Ag2HgSnSe4 in Pmn2_1, No. 31, +1% strain applied along the [001] axis by SOGGA → volume 27.1 Å³ per atom [experimental value: unstrained Ag2HgSnSe4 (Pmn21): volume = 27.13 Å³/atom (diffraction)]
Sn3PbTe4 in Pm-3m, No. 221, under an applied pressure of 3 GPa by PET-OMat-S (machine-learned potential) → volume 31.4 Å³ per atom
Eu4PdCuZn2 in P-6m2, No. 187 by BEEF-vdW → volume 30.1 Å³ per atom
Ti2Pd2GaSb in Pmm2, No. 25 by HSE06 → volume 18.3 Å³ per atom
BaNi3 in R-3m, No. 166, under biaxial strain of -3% in the (0001) plane by MACE-MPA-0 (machine-learned potential) → volume 19.1 Å³ per atom
Co6Sn5Al in Cmmm, No. 65, under biaxial strain of +3.6% in the (010) plane by PBEsol → volume 14.7 Å³ per atom
Mg2Zr2NiPdIn2 in P-4m2, No. 115 by PBEsol → volume 18.4 Å³ per atom
SrAl2 in P6/mmm by PET-OMAD-S (machine-learned potential) (remark: doubtful: it relaxed to a cell whose proportions differ from the given one's by over 8%) → volume 26.5 Å³ per atom
Ta5Mn4Ir in P4/mmm, No. 123 by r2SCAN → volume 14.5 Å³ per atom
NiRuCu3 in Imm2, No. 44 by r2SCAN → volume 11.7 Å³ per atom
ZrNbSi2Sb2 in P4mm, No. 99 by PBEsol → volume 18.8 Å³ per atom
Mg2TiPb in P4/mmm, No. 123 by r2SCAN → volume 20.5 Å³ per atom
Hf5Zn3 in P4/mmm, -3% biaxial strain in the (001) plane by PBEsol → volume 18.3 Å³ per atom
CaO4 in C2/c, No. 15 by SevenNet-l3i5 (machine-learned potential) (remark: doubtful: it relaxed to a cell whose proportions differ from the given one's by over 8%) → volume 11.4 Å³ per atom
Ni3Sb in Pm-3m, No. 221 by PBEsol → volume 12.5 Å³ per atom [experimental value: Ni3Sb (Pmmn): volume = 13.02 Å³/atom (diffraction)]
TiRh2Al in P4/mmm, No. 123 by PET-OMat-S (machine-learned potential) → volume 14.4 Å³ per atom
C6H8N2 in P21/c, at 6 GPa by rVV10 → volume 6.9 Å³ per atom [experimental value: C6H8N2 (P21/c) at ambient pressure: volume = 9.22 Å³/atom (183 K, diffraction)]
MnCo2Ge in Fm-3m, No. 225, under biaxial strain of -1.5% in the (001) plane by PBEsol → volume 11.2 Å³ per atom
NaLiBeGeSe4 in I-4, -0.5% uniaxial strain along [001] by PBEsol → volume 22.6 Å³ per atom
CsLiCdSe2 in C2, No. 5 by PBEsol (remark: doubtful: it relaxed to a cell whose proportions differ from the given one's by over 8%) → volume 27.6 Å³ per atom
GeSn2Zn3O6 in P4mm, No. 99 by r2SCAN+rVV10 → volume 14.6 Å³ per atom
Sr3Ga2Cu2O5Se2 in I4/mmm, No. 139, -0.5% strain applied along the [100] axis by BEEF-vdW → volume 15.7 Å³ per atom
MgCdHg2Se4 in Pmm2 by MACE-MPA-0 (machine-learned potential) → volume 29.9 Å³ per atom
tetragonal cesium tin tribromide by PBEsol → volume 37.9 Å³ per atom